According to optPBE-vdW, Pb6TeSe3Br4 [P1] (remark: doubtful: it includes the strain energy of another functional's geometry) has an E_mix (ref. Pb₃Te₂Br₂ and Pb₃Se₂Br₂, both C2/m) of 4.267 meV/atom.
At the PBEsol level, AgAlTeSe [No. 24] shows an average electron effective mass of 0.11 m_0.
According to r2SCAN+rVV10, Nb₂Cr₃C₂ [No. 12] has an atomic volume of 10.9 Å³ per atom.
At the vdW-DF-cx level, a Co-for-vanadium substitution in L12 VRh₃ (substitution level 1/8) shows an average DOS within approximately ±0.4 eV of the Fermi level of 0.879 states/eV per atom, a spin polarisation of the electronic states near the Fermi level of -4.98 %, a total spin magnetic moment of the cell of 3.487 μB and a maximum spin magnetic moment on a single atom of 1.968 μB.
At the r2SCAN+SOC level, the (110) surface of BaCuBi [I41md] (10.0 Å film) shows an EA of 2.97 eV.
According to TASK, CrW5Os2S8 [P1] has an average DOS within approximately ±0.4 eV of the Fermi level of 0.372 states/eV per atom.
According to PET-OMat-S (machine-learned potential), FeCo₁₁Ni₃Cu₃ [No. 8] (close dopant pair) has a pair binding energy (negative = bound) of 0.063 eV.
According to rMS-RPBEl, a (100)-oriented SnGe₄C surface [No. 119] (7.6 Å layer with hydrogen surface passivation) (remark: doubtful: it includes the strain energy of another functional's geometry) has a surface energy γ relative to the bulk crystal and gas-phase H₂ of -0.220 J/m2.
According to MVS, a (001) film of YPt4Ge (about 14 Å thick (on the ordered crystal's own axes)) has an average DOS within approximately ±0.2 eV of the Fermi level of 0.367 states/eV per atom.
Experimentally, LiAlSe2 (Pna21) has a band gap of 3.6 eV (powder, optical band gap). At the HSE06 level, LiAlSe2 [I-42d] shows a theoretical bandgap of 4.00 eV.
According to r2SCAN+rVV10, Li substituting for Zn in HgZnS2 [I-42d] (1 in 8) has a theoretical max. energy gap near EF of 1.164 eV and a theoretical gap between the highest occupied and lowest unoccupied levels of 0.000 eV.
According to HSE06, an O-for-S substitution in Ga₂S₂Te [No. 109] (substitution level 1/16) has a theoretical max. energy gap near EF of 2.934 eV and a theoretical gap between the highest occupied and lowest unoccupied levels of 2.934 eV.
According to HSE06, a La-for-Ba substitution in Ba₂Nb₂O₇ [No. 12] (substitution level 1/6) has a theoretical max. energy gap near EF of 5.674 eV and a theoretical gap between the highest occupied and lowest unoccupied levels of 0.000 eV.
At the r2SCAN+rVV10 level, a 2D sheet of ScTeI shows an ionization energy of 5.54 eV.
According to r2SCAN, an O-for-N substitution (site 6 of 6) in Sc₂In₃GaN₆ [No. 8] (substitution level 1/24) has a theoretical max. energy gap near EF of 1.490 eV and a theoretical gap between the highest occupied and lowest unoccupied levels of 0.000 eV.
According to PBEsol, V₂Mo₂C₃ [No. 12] has a formation energy of -0.39 eV atom⁻¹.